| Formula | Space group | Case | Theory | Remark | Result | experimental value |
|---|---|---|---|---|---|---|
| L12 NiAu₃ | - | +3% [110] uniaxial strain | GGA-PBE | doubtful | mean density of states in a window of roughly ±0.2 eV centred on E_F 0.605 states/eV per atom; Fermi-surface average of v_F 5.131 10⁵ m/s | - |
| Ni3Fe | R-3m | +1% biaxial strain in the (0001) plane | GGA-PBEsol | - | magnetic moment per atom 1.09 μB/atom | unstrained Ni3Fe (Pm-3m): saturation moment per atom = 1.183 μB (magnetic induction) |
| LiBiO3 | R-3c | - | GGA-PBEsol | - | mean atomic volume 11.9 Å³/atom | - |
| cubic germanium diselenide | #205 | - | r2SCAN meta-GGA | doubtful: it includes the strain energy of another functional's geometry | energy relative to the I4̄2d phase 261.2 meV atom⁻¹ | - |